In the lab, LaPd3B (Pm-3m) at ambient pressure shows a = 4.229 Å (diffraction). LaPd3B (Pm-3m) (at 8 GPa) was studied in r2SCAN, where its a equals 4.317 Å, its calculated density equals 9.681 g/cm^3, its average nearest-neighbor distance ⟨d_NN⟩ equals 2.337 Å, its shortest Pd–neighbor distance in the first coordination shell equals 2.158 Å, its largest Pd–ligand distance in the first coordination shell equals 2.158 Å and its volume strain ε_V equals -5.064 %. Within PET-OMat-S (machine-learned potential), InAl3AsBi3 (Cm) is found to have a Hill-averaged shear modulus G_H of 21.43 GPa, a VRH Young's modulus of 54.98 GPa, a VRH Poisson's ratio of 0.282, a speed of sound (longitudinal, polycrystalline) of 3.496 km s⁻¹, an isotropic aggregate V_S of 1.925 km s⁻¹ and a Debye temperature (elastic) of 200.8 K.